DFT results

With DFT (PBEsol), we obtain for CdHgZn2S4 (Amm2) (remark: without LO-TO splitting) a highest-frequency Γ mode without LO–TO splitting of 314 cm⁻¹. With MACE-MPA-0 (machine-learned potential), we obtain for C2W3 (R-3c) an average volume per atom of 11.8 Å^3/atom. Calculations on Zr2Ni2GeSi (P4mm) (on the lattice of Nb2Ni2GeSi) with DFT (PBEsol) yield an electrical resistivity at 300 K of 26.0 μΩ-cm. With LAK, we obtain for Al2AsSb (R3m) (+1% uniaxial strain along [11-20]) an average volume per atom of 27.2 Å^3/atom. Calculations on P4SSc4Zn (R3m) with DFT (PBEsol) yield an average volume per atom of 24.1 Å^3/atom. Calculations on AgAuCaMg (F-43m) with PET-OMat-S (machine-learned potential) yield a longitudinal wave velocity of the polycrystalline aggregate of 2.867 km/s, a v_t (polycrystal) of 0.901 km/s and a θ_D from the mean sound velocity of 109.5 K. With DFT (r2SCAN), we obtain for Ag2AlGaS4 (I-4) an E_form of -0.79 eV per atom. With r2SCAN+D3(BJ), we obtain for Ga3Hg3S3SeTe2 (P31m) an average volume per atom of 25.1 Å^3/atom. With DFT-LDA, we obtain for GePdPt (P4/nmm) a calculated energy band gap of 0.00 eV. Calculations on Ce3CrN (Pm-3m) with MACE-MPA-0 (machine-learned potential) yield a B_0 of 66 GPa. With TM, we obtain for Fe3GaSi2 (P6/mmm) (+1.6% biaxial strain in the (0001) plane, other dimensions held) a magnetic moment of 0.00 Bohr magnetons per atom. Calculations on AlGaInSb3 (Pmm2) with HISS yield a calculated energy band gap of 1.19 eV. With DFT-LDA, we obtain for rock-salt ClLi (Fm-3m) a C44 of 28.33 GPa, an isotropic Poisson ratio (VRH) of 0.224, a longitudinal wave velocity of the polycrystalline aggregate of 5.827 km/s, a v_t (polycrystal) of 3.476 km/s and a θ_D from the mean sound velocity of 461.3 K. Experiment gives it a C44 of 24.95 GPa (B1, single crystal, 298 K, adiabatic), a Poisson's ratio of 0.248 (rock salt, 295 K, Hill average of single-crystal constants, ultrasonic pulse), a longitudinal speed of sound of 5.26 km/s (298 K), a transverse speed of sound of 3.108 km/s (rock salt, 300 K, Hill average of measured single-crystal constants, ultrasonic pulse) and a Debye temperature of 422 K (calorimetric, low-temperature limit). Calculations on BeSb4Si2Zn (I-4) with DFT (PBEsol) yield an E_form of 0.08 eV per atom. Calculations on LaO4Pd (P-1) with DFT (r2SCAN) yield an average volume per atom of 14.0 Å^3/atom. With DFT (PBEsol), we obtain for CuGaMg2Sr (I4mm) (on the lattice of SrMg2AuGa) an electronic density of states near the Fermi level (within about 0.2 eV) of 0.654 states/eV per atom, a direction-averaged ω_p of 5.723 eV, a Drude plasma frequency for light polarized in the basal plane of 5.591 eV, a c-axis unscreened plasma energy of 5.979 eV, a bulk resistivity × MFP, directional mean of 10.85 10⁻¹⁶ Ω m² and an ab-plane ρ × λ of 10.54 10⁻¹⁶ Ω m². Calculations on perovskite KO3Ta (-0.75% biaxial strain in the (110) plane) with DFT (PBEsol) yield a calculated direct gap E_g,dir of 2.678 eV. Experimentally, unstrained KO3Ta (Pm-3m) has a smallest direct gap of 4.15 eV (295 K, spectroscopic ellipsometry). With DFT (r2SCAN), we obtain for Sr3NF3 (P21/m) an E_form of -2.97 eV per atom. Calculations on Ti2W3S4Se6 (P3m1) with hybrid DFT (HSE06) (remark: doubtful: it includes the strain energy of another functional's geometry) yield an E_form of -0.73 eV per atom. Calculations on YScAg2 (P4/mmm) with PET-MAD-S 1.6 (machine-learned potential) yield a Voigt–Reuss–Hill shear modulus of 29.30 GPa, a Young's modulus (Voigt–Reuss–Hill average) of 77.09 GPa, a C11 of 93.63 GPa, a C12 of 56.20 GPa, a C13 of 55.36 GPa and a C33 of 107.0 GPa. Calculations on Ge2Si2TiW (F222) with DFT (PBEsol) yield a longitudinal wave velocity of the polycrystalline aggregate of 6.144 km/s, a v_t (polycrystal) of 3.617 km/s and a θ_D from the mean sound velocity of 490.9 K. Calculations on CsBaIrH6 (F-43m) with DFT (PBEsol) yield a B_0 of 31 GPa. With DFT (r2SCAN), we obtain for C2N2TaTi3 (I4/mmm) an electronic density of states near the Fermi level (within about 0.2 eV) of 0.342 states/eV per atom. Calculations on Cl3Li2Tl (Immm) with DFT (PBEsol) yield a static dielectric constant of 19.3.